Simulation summary

SnGe (Pmma), (001) surface, 6.2 Å film, hydrogen-capped
functional: MACE-MPA-0 (machine-learned potential)
surface energy relative to the bulk and H2 molecules: 0.700 J/m²

MgFeB₄ (P6/mmm), (112̄0) surface, thickness t = 9.0 Å
functional: DFT (PBE)
density of states within about 0.2 eV of the Fermi level: 0.432 states/eV per atom
spin polarisation near the Fermi level: 7.31 %
largest spin moment on one atom: 2.032 μB

corundum-type Ti2O3 (R-3c), (0001) surface, 7.0 Å film
functional: DFT (PBE)
density of states within about 0.2 eV of the Fermi level: 1.255 states/eV per atom

SrGe₂, (112̄0) thin film, thickness of about 8 Å, with substitution of the outermost Sr by Ca
functional: DFT (PBEsol)
density of states within about 0.2 eV of the Fermi level: 0.387 states/eV per atom

In₆P₅Sb (Pm), Zn substituting for In (Zn_{In}) (site 6 of 6), sublattice concentration 1/12
functional: PET-MAD-S 1.6 (machine-learned potential)
substitution energy: 0.32 eV

NaLiTaNbO6 (R3)
functional: DFT (LDA)
remark: doubtful: it includes the strain energy of another functional's geometry
energy of mixing from NaLiNb2O6 and NaLiTa2O6 in the R3 structure: 1.867 meV/atom

NbO (Pm3̄m), (110) surface, thickness t = 10.9 Å
functional: DFT (PBE)
density of states within about 0.2 eV of the Fermi level: 0.547 states/eV per atom

Li₃GaAl₂O₆ (C2/m), Pb substituting for Al (Pb_{Al}), sublattice concentration 1/6
functional: DFT (PBE)
calculated widest gap near the Fermi level: 2.284 eV
calculated gap between filled and empty levels: 0.000 eV

MoSTe (P6₃mc), nanosheet, 5 layers thick
functional: PBE+D3(BJ)
cleavage energy: 0.88 J/m2

CrVO4-type FeVO₄
functional: DFT (r2SCAN)
remark: not the ground state
largest spin moment on one atom: 4.127 μB
measured: FeVO4 (P-1): ordered moment = 4.51 μB (for Fe, the largest of three sites, along the ellipse's major axis, at 2 K, by neutron diffraction)

SnGe₃Si₂N₈ (Pm), C substituting for N (C_{N}) (site 7 of 8), sublattice concentration 1/16
functional: r2SCAN+rVV10
net spin moment of the cell: 1 μB
largest spin moment on one atom: 0.436 μB

6H-CdI₂ (P3̄m1), nanosheet, 1 ML
functional: revPBE+D3(BJ)
calculated band gap: 2.76 eV
measured: bulk CdI2 (hexagonal): band gap = 3.47 eV

Al₅PAs₄ (Cm), neutral Al vacancy defect (Vac_{Al}) (site 3 of 5), cell size N_atoms = 30
functional: DFT (PBE)
largest spin moment on one atom: 0.114 μB

2H-WSSe, nanosheet, 3 layers thick
functional: DFT (LDA)
remark: doubtful
ionization energy: 4.04 eV

CsRbPtI₆ (F4̄3m)
functional: DFT (PBEsol)
volume: 39.3 Å³/atom

HfTa2C3 (Immm), (001) surface, 19.2 Å film
functional: DFT (PBEsol)
remark: doubtful: it includes the strain energy of another functional's geometry
surface energy: 3.96 J/m2

Ga₄Se₃S (P3m1), Pb substituting for Ga (Pb_{Ga}) (site 3 of 4), sublattice concentration 1/16
functional: DFT (LDA)
remark: doubtful: the moment doesn't fit the electron count, so bands are partly filled on this k-mesh
net spin moment of the cell: 0.662 μB
largest spin moment on one atom: 0.194 μB

RbBr (Pm3̄m), (110) surface, thickness t = 16.8 Å
functional: DFT (LDA)
ionization energy: 5.44 eV

Cs3As2I9 (P-3m1)
functional: PET-OMat-S (machine-learned potential)
bulk modulus: 6 GPa

Sr2CuO4 (I4/mmm)
functional: DFT (PBEsol)
energy of formation: -1.91 eV/atom

PbMg₂S₃O₁₂ (P6₃/m)
functional: LAK
hole mass (harmonic mean over directions): 2.504 m_e

InAlO₃ (Cc), (010) surface, thickness t = 6.1 Å
functional: HSE06@PBE
ionization energy: 7.69 eV

TaNbW₂S₈ (Imm2), neutral S vacancy defect (Vac_{S}) (site 2 of 4), 24-atom simulation cell, with respect to the elemental phases
functional: PET-OMat-S (machine-learned potential)
remark: doubtful: it includes the strain energy of another functional's geometry
defect formation energy: 2.44 eV

LiF (Fm-3m), (110) surface, 4.3 Å film
functional: rSCAN
electron affinity: 0.83 eV
measured: LiF (Fm-3m): electron affinity = 1 eV (nanostructure, 15 nm nanocrystalline film on Si(001), not epitaxial, (e)

RuIr (P4/mmm)
functional: PET-OMat-S (machine-learned potential)
volume: 14.1 Å³/atom

Ge3Si3N8 (P-6), neutral N-on-Ge antisite, 28-atom cell
functional: revTPSS
calculated widest gap near the Fermi level: 0.481 eV
calculated gap between filled and empty levels: 0.481 eV

TaWN₂ (P3m1)
functional: DFT (PBEsol)
lattice constant a: 3.029 Å
lattice constant c: 6.169 Å
density: 13.31 g/cm³
mean distance to the nearest neighbour: 1.965 Å
shortest distance between two atoms: 1.950 Å

Sc₃InN₄ (Pm3̄m)
functional: PW91
remark: doubtful: it includes the strain energy of another functional's geometry
energy of mixing from ScN and InN in the Fm-3m structure: 55.90 meV/atom

AlGa₂N₃ (Imm2), (100) surface, thickness t = 6.3 Å
functional: HSE06@PBE
electron affinity: 3.47 eV

ZrWC₂ (P6̄m2), (112̄0) surface, thickness t = 4.6 Å
functional: DFT (PBEsol)
mean distance to the nearest neighbour: 2.075 Å
distance between the film's outermost nuclei: 3.175 Å
shortest distance between two atoms: 1.978 Å

Mn₆CuAlC₂ (P4/mmm)
functional: DFT (PBEsol)
density of states within about 0.4 eV of the Fermi level: 0.870 states/eV per atom
spin polarisation near the Fermi level: -12.22 %
largest spin moment on one atom: 2.241 μB

SiGe (C2/m), neutral Si vacancy defect (Vac_{Si}) (site 2 of 3), Si-rich limit, 36-atom supercell
functional: DFT (PBE)
defect formation energy: 3.14 eV